First-principles data

crystal	symmetry	system	functional	remark	ω_max(Γ) [cm^-1]	experimental value
CBrN	#107	at 4 gigapascals	optB88-vdW	without LO-TO splitting	2177	CBrN (Pmmn) at ambient pressure: highest zone-centre phonon 2190 cm⁻¹ (polycrystal, 78 K, Raman)